DFT results

PBE0 gives BiTeI in No. 156 an electronic permittivity of 8.68. Measurements on BiTeI (P3m1) find an electronic permittivity of 19 (in the basal plane).
revPBE gives alpha-Cr₂O₃ an electronic permittivity of 9.37. In the lab, Cr2O3 (R-3c) shows an electronic permittivity of 6.5 (square of refractive index).
PBE gives orthorhombic LaGaO₃ in No. 62 an electronic permittivity of 5.06.
LDA gives α-Li₃BO₃ an electronic permittivity of 2.72.
r2SCAN gives rutile MgF₂ in No. 136 an electronic permittivity of 1.92. Experimentally, MgF2 (P42/mnm) has an electronic permittivity of 1.9 (rutile).
BLYP predicts that BaGa₂Ge₂O₈ in No. 14 has an electronic permittivity of 3.03.
PBEsol predicts that orthorhombic CaTa₂O₆ (using the r²SCAN-relaxed structure) (remark: on the structure from r²SCAN) has an electronic permittivity of 4.98.
r²SCAN+rVV10 with independent particles and r²SCAN+rVV10's gap predicts that zinc-blende CuI (at the r2SCAN+rVV10 geometry) has an electronic permittivity of 6.10. Measurements on CuI (F-43m) find an electronic permittivity of 5.5 (zincblende).
PBE0 predicts that the barium holmium zinc oxide BaHo₂ZnO₅ in No. 62 has an electronic permittivity of 3.98.
HSE06+D3 gives tetragonal scheelite BiVO4 in I41/a an electronic permittivity of 5.96.
revPBE gives α-CsCl in No. 221 an electronic permittivity of 2.54. In the lab, CsCl (Pm-3m) shows an electronic permittivity of 2.62 (square of refractive index).
BLYP gives euclase (BeAlSiO₄(OH)) an electronic permittivity of 2.81.